Simulation summary

BLYP gives TiMnRuAl (F-43m, No. 216) (uudd state) (remark: doubtful: it includes the strain energy of another functional's geometry) a relative total energy (ferromagnetic start = 0) of 66.98 meV per Mn atom. HSE06 predicts that ordered K2LiAl0.5Ga0.5P2 (I222, No. 23) (at 2 GPa) has an a-axis lattice constant of 6.032 angstrom, a cell length b of 6.026 angstrom, a c of 14.42 angstrom, a calculated density of 2.476 g/cc, a ⟨dNN⟩ of 2.712 angstrom and a minimum first-shell distance around Ga of 2.420 angstrom. PBEsol gives A15 V3Sn (Pm-3n) (-1.5% biaxial strain in the (111) plane) a cell volume per atom of 15 Å³/atom. When unstrained V3Sn (Pm-3n) is measured, the volume is 15.44 Å³/atom (diffraction). PET-OMat-S (machine-learned potential) gives MgRh6Pt (C2/m) a cell volume per atom of 14 Å³/atom. PBEsol predicts that K6Na6BiAs3 (Cm) has a cell volume per atom of 32 Å³/atom. N12 gives Hf2Zr2Al3 (P6/mmm, No. 191) (biaxial ε∥ = +1%, (0001) plane) a cell volume per atom of 19 Å³/atom. HSE03 predicts that ordered In0.5Ga0.25Al0.25As (R3m, No. 160) has a calculated energy band gap of 0.6 eV. r2SCANh predicts that K3BiAs6Se12 (P-3) has a calculated minimum direct band gap of 2.358 eV. HSE06 predicts that ZrNbCoSi2 (I-4m2, No. 119) (remark: doubtful: it includes the strain energy of another functional's geometry) has a formation energy per atom of -0.6 eV per atom. WC predicts that Sc2PtAl4Ge2 (I4/mmm, No. 139) has an electronic density of states near the Fermi level (within about 0.2 eV) of 0.405 states/eV per atom. PBEsol predicts that FeCoAl2 (P4/mmm, No. 123) has a formation energy per atom of -0.5 eV per atom. rev-vdW-DF2 predicts that ordered FeS0.25Te0.75 (P4mm, No. 99) (biaxial ε∥ = +3%, (001) plane) has an a-axis lattice constant of 3.743 angstrom, a c of 11.89 angstrom, a calculated density of 6.364 g/cc, a ⟨dNN⟩ of 2.410 angstrom, a minimum first-shell distance around Te of 2.484 angstrom and a distance from Te to its farthest first-shell neighbor of 2.581 angstrom. r2SCAN predicts that Ta2Nb9 (C2/m, No. 12) (ε_[001] = +4.5%, uniaxial) has an a-axis lattice constant of 13.81 angstrom, a cell length b of 4.497 angstrom, a c of 7.502 angstrom, a calculated density of 9.992 g/cc, a ⟨dNN⟩ of 2.786 angstrom and a minimum first-shell distance around Nb of 2.782 angstrom. PBEsol predicts that Cs2InBiBr6 (Fm-3m, No. 225) (biaxial ε∥ = +1%, (001) plane) has a calculated minimum direct band gap of 0.431 eV. LDA gives TaNb5C6 (R32, No. 155) (biaxial ε∥ = -1.5%, (0001) plane) an electronic density of states near the Fermi level (within about 0.4 eV) of 0.418 states/eV per atom. r2SCAN predicts that hexagonal close-packed Lu (ε_[11-20] = +1.5%, uniaxial) has a cell volume per atom of 29 Å³/atom. In the lab, unstrained Lu (P63/mmc) shows a volume of 29.69 Å³/atom (diffraction). HSE06+D3 gives Zr2PdS6 (P-1, No. 2) (lattice fixed to that of Ti2PdS6) a ⟨dNN⟩ of 2.301 angstrom and an avg. NN distance at the Zr site (7 neighbors) of 2.558 angstrom. r2SCAN gives ordered Ga0.625Al0.375As (R3m, No. 160) (R3m site ordering, fraction of unlike pairs = 38%) a cell volume per atom of 23 Å³/atom. PBEsol gives FeNi9Zn2 (P4/mmm) (-3% biaxial strain in the (001) plane) an a-axis lattice constant of 3.402 angstrom, a c of 10.89 angstrom, a calculated density of 9.421 g/cc, a ⟨dNN⟩ of 2.406 angstrom, a minimum first-shell distance around Ni of 2.406 angstrom and a distance from Ni to its farthest first-shell neighbor of 2.522 angstrom. PET-OMat-S (machine-learned potential) gives Hf3Pd4Si4 (Immm, No. 71) a cell volume per atom of 16 Å³/atom. HSE06+D3 predicts that BiInTe3 (R3m, No. 160) has a calculated energy band gap of 0.5 eV. r2SCAN predicts that TlUF6 (R-3, No. 148) has a cell volume per atom of 17 Å³/atom. PBEsol predicts that Ba8InN4 (R-3m, No. 166) has a calculated energy band gap of 0.0 eV. r2SCAN gives cubic K2TeBr6 (ε_[001] = -2%, uniaxial) a cell volume per atom of 35 Å³/atom. Measurements on unstrained K2TeBr6 (Fm-3m) find a volume of 34.47 Å³/atom (diffraction).